According to GGA-PBE, ordered ZnSe₀.₄Te₀.₆ (R3m) ((10-10) biaxial strain, ε = +2%) has a calculated E_gap of 0.30 eV.
At the PBE0@PBE level, Sr₂LaNbO₆ (Pmm2) (under biaxial strain of +3% in the (001) plane, other dimensions fixed) shows a calculated E_gap of 4.77 eV.
According to GGA-PBEsol, ordered Hf₀.₂₅Zr₀.₇₅O₂ (Cmmm) (at 4 GPa) has a calculated E_gap of 3.38 eV.
At the PW91 level, ordered Ge₀.₂₅Si₀.₇₅ (R3m) shows a calculated E_gap of 0.56 eV.
At the HSE06@PBE level, ZrSi₇C₈ (P3m1) shows a calculated E_gap of 1.42 eV.
At the GGA-PBE level, ordered Ga₀.₅Al₁.₅O₃ (Cm) ((100) biaxial strain, ε = +2%) shows a calculated E_gap of 3.47 eV. When Ga0.5Al1.5O3 (alloy, R-3c) is measured, the band gap is 7.88 eV (film, XPS energy-loss onset).
According to GGA-PBEsol, LiNbS₂ (P-6m2) ((0001) biaxial strain, ε = -1.5%) has a calculated E_gap of 0.00 eV.
According to GGA-PBE, ZrTi3N4 (C2/m) (+0.75% uniaxial strain along [001]) has a calculated E_gap of 0.00 eV.
At the HSE06@PBE level, Ge2Si3 (C2/m) shows a calculated E_gap of 1.04 eV.
At the optB88-vdW level, Rb₄CoAuC₄ (P-3m1) shows a calculated E_gap of 0.00 eV.
At the GGA-PBE level, Ti₂GaC MAX phase shows a calculated E_gap of 0.00 eV.
At the r²SCAN level, Hg2BiBr (R-3m) (at 6 GPa) shows a calculated E_gap of 0.00 eV.
At the PBEsol+D3(BJ) level, CaZn₂P₂ (P-3m1) (ε_[0001] = -3%, uniaxial) shows a calculated E_gap of 0.48 eV.
According to HSE06@PBE, HgBr2 (P42/nmc) has a calculated E_gap of 2.36 eV. Experimentally, HgBr2 (Cmc21) has a band gap of 3.5 eV.
According to GGA-PBEsol, ordered InP₀.₅As₀.₅ (Ima2) (remark: doubtful: the gap is so narrow that the bands may be crossed or inverted) has a calculated E_gap of 0.07 eV.
According to rev-vdW-DF2, Mg₂CdZn₃O₆ (P3m1) ((11-20) biaxial strain, ε = +1.2%) has a calculated E_gap of 1.21 eV.